Calculated properties

Calculations on ordered Rb2.5K0.5MoSe4 [P-42m] with r²SCAN yield a largest single-site spin moment (m_max) of 0.900 Bohr magnetons. Calculations on the (001) surface of CuWO4 [P21/c] (7.9 Å film) with N12 (remark: not the ground state) yield a largest single-site spin moment (m_max) of 0.553 Bohr magnetons. Experimentally, FeAsO4 (P21/c) has an ordered moment of 4.01 μB (for Fe, 4.2 K, time-of-flight neutron powder diffraction). With HSE, we obtain for monoclinic FeAsO4 [P21/c] (remark: not the ground state) a largest single-site spin moment (m_max) of 4.098 Bohr magnetons. With HSE, we obtain for a (010)-oriented SrCuCo2F8 surface [Cmmm] (film thickness 3.6 Å) a largest single-site spin moment (m_max) of 2.735 Bohr magnetons. Calculations on CuSiO3 [Pmma] with r²SCAN+rVV10 (remark: not the ground state) yield a largest single-site spin moment (m_max) of 0.723 Bohr magnetons. With r²SCAN, we obtain for a (001)-oriented trirutile NiTa2O6 surface (film thickness 4.5 Å) a largest single-site spin moment (m_max) of 1.641 Bohr magnetons. Calculations on Mn(Ga) in GaSb (1-in-16 replacement) with r²SCAN yield a largest single-site spin moment (m_max) of 4.224 Bohr magnetons. Calculations on a nanosheet of CrGe2F6 [P-1] (1 monolayer) with HISS yield a largest single-site spin moment (m_max) of 3.365 Bohr magnetons. With WC, we obtain for Ag2Cr2SiS6 [C2/m] (remark: not the ground state) a largest single-site spin moment (m_max) of 2.825 Bohr magnetons. With r²SCAN, we obtain for In substituting for Ca (site 3 of 3) in breyite (CaSiO3) [P-1] (1 in 6) (remark: doubtful) a largest single-site spin moment (m_max) of 0.235 Bohr magnetons. With r²SCAN50, we obtain for Ga substituting for Ge in K3GeSe3 [C2/m] (1 in 4) a largest single-site spin moment (m_max) of 0.160 Bohr magnetons. With GGA-PBEsol, we obtain for a (11-20)-oriented BaOsCoO6 surface [P312] (film thickness 5.1 Å) a largest single-site spin moment (m_max) of 2.325 Bohr magnetons. Calculations on NpSbTe [P4/nmm] with HSE yield a largest single-site spin moment (m_max) of 3.780 Bohr magnetons. Calculations on As(O) in Fe3O4 [I41/amd] (1-in-16 replacement) with HSE yield a largest single-site spin moment (m_max) of 4.088 Bohr magnetons. Calculations on a nanosheet of MnAsSe4 with HSE yield a largest single-site spin moment (m_max) of 3.368 Bohr magnetons. Calculations on double perovskite La2NiPtO6 with HSE yield a largest single-site spin moment (m_max) of 1.718 Bohr magnetons. In the lab, Ni3V2O8 (Cmce) shows an ordered moment of 2.4 μB (single crystal, for Ni, 0.1 K, single-crystal neutron diffraction). With BLYP, we obtain for kagome-staircase Ni3V2O8 a largest single-site spin moment (m_max) of 1.520 Bohr magnetons. Calculations on GdGaO3 [C2/m] with ωB97X yield a largest single-site spin moment (m_max) of 6.829 Bohr magnetons. Calculations on W(Si) in akimotoite (MgSiO3) [R-3] (1-in-8 replacement) with GGA-PBEsol (remark: doubtful: differences from other cells or methods may come from unequal k-meshes, smearings or other settings) yield a largest single-site spin moment (m_max) of 0.993 Bohr magnetons. With r²SCAN, we obtain for a (001)-oriented orthorhombic YNiO3 perovskite surface (film thickness 7.7 Å) a largest single-site spin moment (m_max) of 1.024 Bohr magnetons. With TASK, we obtain for MgV2P2O10 [C2/m] a largest single-site spin moment (m_max) of 1.162 Bohr magnetons. With r²SCAN, we obtain for Co2Pt2NiAl [P4mm] a largest single-site spin moment (m_max) of 2.184 Bohr magnetons. Calculations on Re(Ag) in delafossite AgInO2 (1-in-7 replacement) with r²SCAN (remark: doubtful: differences from other cells or methods may come from unequal k-meshes, smearings or other settings) yield a largest single-site spin moment (m_max) of 2.281 Bohr magnetons. Calculations on a (101)-oriented U2O2Te surface [I4/mmm] (film thickness 3.7 Å) with r²SCAN yield a largest single-site spin moment (m_max) of 2.740 Bohr magnetons.